Relaxed structures from a DFT study of Ru on Zn's site in ZnSe (F-43m)

They can include metastable forms and reference structures, such as a clean host or a free molecule. Learned potentials proposed many of the starting structures, and made any amorphous part.

A periodic cell (RuSe27Zn26, charge -4), relaxed in DD-RSH-CAM:
54
Lattice="-8.4998 0 8.4998 0 8.4998 8.4998 -8.4998 8.4998 0" pbc="T T T"
Zn -2.048 1.89 0.512
Se -4.279 4.274 4.22
Se -7.077 7.149 4.185
Se -9.944 9.93 4.216
Zn -8.415 2.982 5.495
Zn -2.843 2.854 5.644
Zn -5.685 5.747 5.625
Zn -8.512 8.523 5.633
Zn -2.038 7.909 6.573
Se -7.062 4.305 7.043
Se -9.949 7.088 7.05
Se -12.785 9.931 7.049
Se -4.34 7.04 7.136
Se -7.09 9.936 7.058
Se -9.936 12.772 7.061
Ru -0.506 8.638 8.322
Zn -5.768 2.797 8.532
Zn -8.571 5.619 8.48
Zn -11.38 8.503 8.492
Zn -5.712 8.498 8.512
Zn -8.514 11.357 8.48
Zn -11.33 14.208 8.573
Se -15.773 9.854 9.731
Se -9.984 4.231 9.893
Se -12.841 7.114 9.879
Se -7.165 7.063 9.917
Se -9.95 9.936 9.906
Se -12.795 12.709 9.917
Se -7.083 12.804 9.851
Se -9.895 15.6 9.898
Se -4.327 9.865 9.961
Zn -8.451 2.838 11.242
Zn -14.23 8.754 11.243
Zn -11.367 5.711 11.268
Zn -5.702 5.654 11.327
Zn -5.684 11.37 11.25
Zn -8.51 14.249 11.251
Zn -11.343 16.916 11.303
Zn -8.571 8.506 11.371
Zn -11.425 11.297 11.426
Se -9.95 12.868 12.629
Se -9.945 7.041 12.742
Se -7.057 9.937 12.672
Se -12.699 9.791 12.8
Se -15.55 12.69 12.76
Se -12.797 15.553 12.784
Zn -16.922 14.198 14.142
Zn -5.774 8.456 14.191
Zn -13.989 11.34 14.152
Zn -11.418 14.065 14.21
Se -10.05 10.302 15.096
Se -15.775 15.726 15.624
Se -12.698 12.686 15.71
Zn -14.223 14.243 16.768

A periodic cell (RuSe27Zn26, net moment 4 μB), relaxed in HSE06:
54
Lattice="-8.4998 0 8.4998 0 8.4998 8.4998 -8.4998 8.4998 0" pbc="T T T"
Zn -2.842 2.85 0.008
Zn -5.649 5.652 0.007
Zn -2.837 0.005 2.837
Zn -0.011 2.854 2.845
Zn -2.84 5.677 2.84
Zn -8.492 5.652 2.851
Se -7.081 7.085 4.247
Se -9.919 9.909 4.248
Se -4.249 4.238 4.25
Zn -0.008 5.654 5.649
Zn -5.663 0.005 5.662
Zn -8.491 2.852 5.657
Zn -11.334 5.676 5.666
Zn -5.66 5.677 5.66
Zn -8.5 8.504 5.665
Zn -11.333 11.329 5.666
Se -7.077 4.26 7.079
Se -9.918 7.082 7.082
Se -4.246 7.084 7.082
Se -12.752 9.91 7.08
Se -7.078 9.912 7.08
Se -9.915 12.743 7.085
Zn -5.656 2.853 8.49
Zn -8.5 5.674 8.499
Zn -2.849 5.654 8.493
Zn -11.337 8.504 8.499
Zn -5.663 8.504 8.5
Zn -8.5 11.33 8.499
Ru -8.495 16.982 8.503
Se -9.921 4.259 9.922
Se -12.752 7.084 9.919
Se -7.08 7.082 9.918
Se -9.921 9.912 9.92
Se -4.246 9.91 9.921
Se -15.555 9.973 9.945
Se -12.755 12.747 9.92
Se -7.083 12.742 9.916
Se -9.951 15.522 9.955
Zn -5.665 5.677 11.333
Zn -14.161 8.513 11.339
Zn -8.5 8.504 11.334
Zn -11.333 11.342 11.333
Zn -5.667 11.329 11.333
Se -15.578 12.747 12.744
Se -9.917 7.085 12.753
Se -12.748 9.925 12.751
Se -7.08 9.909 12.753
Se -9.92 12.746 12.758
Se -12.748 15.589 12.751
Zn -11.337 8.513 14.161
Zn -14.166 11.342 14.166
Se -15.544 15.521 15.547
Se -9.939 9.967 15.559
Se -12.741 12.745 15.581

A periodic cell (RuSe27Zn26, net moment 2 μB), relaxed in HSE06 with forces of up to 0.11 eV/Å left:
54
Lattice="-8.4998 0 8.4998 0 8.4998 8.4998 -8.4998 8.4998 0" pbc="T T T"
Zn -2.795 0.036 2.811
Zn -8.469 5.686 2.832
Zn -5.665 2.834 2.853
Zn -0.021 2.857 2.863
Zn -5.666 8.496 2.859
Se -4.247 4.249 4.261
Se -7.072 7.073 4.281
Se -9.921 9.925 4.281
Zn -0.027 5.639 5.625
Zn -11.33 5.677 5.656
Zn -5.667 5.651 5.698
Zn -8.498 8.507 5.681
Zn -11.367 11.33 5.699
Se -7.098 4.222 7.094
Se -9.919 7.075 7.086
Se -4.247 7.083 7.082
Se -12.791 9.891 7.106
Se -7.077 9.92 7.087
Se -9.922 12.736 7.079
Zn -8.507 5.661 8.504
Zn -2.805 5.699 8.487
Ru -16.93 8.513 8.455
Zn -11.341 8.5 8.504
Zn -5.661 8.511 8.501
Zn -14.188 11.332 8.534
Zn -8.496 11.345 8.502
Zn -5.658 14.149 8.499
Se -9.926 4.24 9.917
Se -12.769 7.081 9.913
Se -7.082 7.079 9.906
Se -9.915 9.914 9.907
Se -4.248 9.924 9.917
Se -7.071 12.736 9.927
Se -12.727 12.768 9.902
Se -9.824 15.634 9.854
Se -15.59 9.928 9.997
Zn -11.345 5.671 11.322
Zn -5.663 5.673 11.317
Zn -8.502 8.504 11.324
Zn -11.336 11.34 11.32
Se -9.925 7.078 12.733
Se -12.746 9.922 12.74
Se -15.572 12.751 12.739
Se -9.918 12.767 12.717
Se -12.729 15.599 12.72
Se -7.096 9.905 12.759
Zn -11.344 8.507 14.146
Zn -14.166 11.336 14.157
Zn -8.53 11.341 14.158
Zn -14.194 16.974 14.173
Se -9.963 9.918 15.564
Se -12.746 12.75 15.564
Se -15.613 15.485 15.572
Zn -11.341 11.347 16.985

A periodic cell (RuSe27Zn26, net moment 2 μB), relaxed in DD-RSH-CAM:
54
Lattice="-8.4998 0 8.4998 0 8.4998 8.4998 -8.4998 8.4998 0" pbc="T T T"
Zn -5.669 5.649 0.027
Zn -8.466 5.646 2.839
Zn -2.842 5.673 2.834
Se -7.073 7.081 4.247
Se -9.906 9.906 4.235
Se -4.249 4.236 4.251
Zn -8.507 2.865 5.659
Zn -0.035 5.645 5.66
Zn -11.335 5.688 5.665
Zn -5.659 5.672 5.665
Zn -8.495 8.502 5.661
Zn -11.352 11.3 5.654
Se -7.081 4.259 7.084
Se -9.916 7.091 7.085
Se -4.238 7.083 7.077
Se -12.773 9.903 7.096
Se -7.076 9.91 7.08
Se -9.929 12.705 7.072
Ru -8.491 0.013 8.504
Zn -11.332 2.86 8.488
Zn -5.667 2.862 8.511
Zn -8.5 5.68 8.5
Zn -2.829 5.652 8.471
Zn -11.343 8.502 8.505
Zn -5.657 8.502 8.494
Zn -8.5 11.321 8.499
Se -9.918 4.26 9.917
Se -12.761 7.082 9.924
Se -7.082 7.091 9.916
Se -9.922 9.91 9.921
Se -4.226 9.904 9.905
Se -7.07 12.705 9.929
Se -12.739 12.768 9.922
Se -9.85 15.535 9.864
Se -15.56 9.955 9.954
Zn -8.496 2.869 11.343
Zn -5.664 5.689 11.334
Zn -14.164 8.523 11.341
Zn -8.506 8.502 11.339
Zn -11.334 11.342 11.333
Zn -5.65 11.301 11.345
Zn -11.289 16.988 11.293
Se -9.924 12.767 12.742
Se -9.925 7.081 12.753
Se -12.747 9.931 12.752
Se -7.093 9.906 12.766
Se -15.574 12.768 12.759
Se -12.748 15.61 12.75
Zn -11.332 8.524 14.162
Zn -14.165 11.342 14.167
Zn -14.21 16.987 14.205
Se -9.934 9.951 15.554
Se -12.756 12.767 15.578
Se -15.646 15.53 15.634

A periodic cell (RuSe27Zn26, net moment 4 μB), relaxed in DD-RSH-CAM:
54
Lattice="-8.4998 0 8.4998 0 8.4998 8.4998 -8.4998 8.4998 0" pbc="T T T"
Zn -5.655 5.649 0.013
Zn -2.835 0.004 2.837
Zn -5.66 2.82 2.839
Zn -8.486 5.651 2.845
Zn -2.839 5.676 2.837
Se -7.079 7.084 4.245
Se -9.909 9.911 4.247
Se -4.249 4.246 4.251
Zn -5.664 0.004 5.662
Zn -2.841 2.82 5.66
Zn -8.496 2.857 5.655
Zn -11.329 5.675 5.669
Zn -5.661 5.676 5.662
Zn -0.013 5.652 5.656
Zn -8.495 8.502 5.665
Se -7.081 4.259 7.081
Se -9.914 7.088 7.086
Se -4.242 7.085 7.08
Se -12.756 9.91 7.09
Se -7.081 9.914 7.084
Se -9.923 12.729 7.076
Zn -11.343 2.857 8.503
Zn -5.654 2.86 8.496
Zn -8.5 5.675 8.5
Zn -2.843 5.652 8.487
Zn -11.337 8.502 8.504
Zn -5.663 8.502 8.495
Zn -8.5 11.331 8.499
Ru -8.495 16.985 8.503
Se -9.918 4.259 9.92
Se -12.757 7.085 9.921
Se -7.084 7.088 9.915
Se -9.917 9.914 9.917
Se -4.243 9.91 9.911
Se -15.552 9.974 9.946
Se -7.076 12.729 9.924
Se -12.746 12.753 9.923
Se -9.95 15.524 9.953
Zn -8.505 2.859 11.346
Zn -5.67 5.676 11.329
Zn -14.162 8.514 11.339
Zn -8.505 8.502 11.334
Zn -11.331 11.339 11.331
Se -9.921 12.752 12.748
Se -9.919 7.084 12.756
Se -12.748 9.924 12.751
Se -7.09 9.911 12.754
Se -15.577 12.753 12.753
Se -12.749 15.576 12.75
Zn -11.336 8.514 14.162
Zn -14.168 11.339 14.168
Se -15.545 15.523 15.549
Se -9.942 9.97 15.558
Se -12.75 12.751 15.578

A periodic cell (RuSe27Zn26, charge +1, atomic moments summing to 0.8 μB), relaxed in r2SCAN with forces of up to 0.21 eV/Å left:
54
Lattice="-8.4998 0 8.4998 0 8.4998 8.4998 -8.4998 8.4998 0" pbc="T T T"
Zn -5.648 5.672 0.036
Zn -5.66 2.854 2.833
Zn -2.819 5.639 2.826
Zn -2.848 0.056 2.858
Zn -8.459 5.669 2.857
Zn -5.602 8.443 2.897
Zn -8.514 11.338 2.861
Se -4.242 4.239 4.254
Se -7.073 7.072 4.285
Se -9.909 9.912 4.272
Zn -5.641 0.057 5.646
Zn -2.885 8.449 5.611
Zn -2.828 2.856 5.671
Zn -5.667 5.639 5.681
Zn -11.325 5.683 5.675
Zn -0.031 5.673 5.653
Zn -8.497 8.504 5.689
Zn -5.674 11.336 5.68
Se -7.091 4.22 7.098
Se -9.909 7.074 7.091
Se -4.269 7.073 7.084
Se -12.729 9.913 7.089
Se -7.08 9.916 7.091
Se -9.905 12.754 7.094
Ru -8.497 0.071 8.498
Zn -8.495 5.671 8.501
Zn -2.842 5.674 8.47
Zn -11.312 8.504 8.5
Zn -5.676 8.506 8.504
Zn -14.14 11.337 8.485
Zn -8.495 11.338 8.502
Zn -2.856 11.339 8.513
Se -9.899 4.22 9.905
Se -12.717 7.072 9.923
Se -7.081 7.076 9.914
Se -9.909 9.917 9.915
Se -4.258 9.913 9.919
Se -12.742 12.758 9.924
Se -7.082 12.752 9.916
Se -9.869 15.632 9.89
Se -15.537 9.843 9.963
Zn -5.67 5.683 11.326
Zn -8.494 8.506 11.316
Zn -11.319 11.336 11.323
Se -9.913 7.074 12.724
Se -7.077 9.913 12.734
Se -9.924 12.759 12.747
Se -12.745 9.944 12.752
Se -15.572 12.759 12.756
Se -12.746 15.587 12.751
Zn -8.482 11.341 14.137
Se -9.956 9.864 15.537
Se -12.751 12.76 15.577
Se -15.611 15.636 15.625
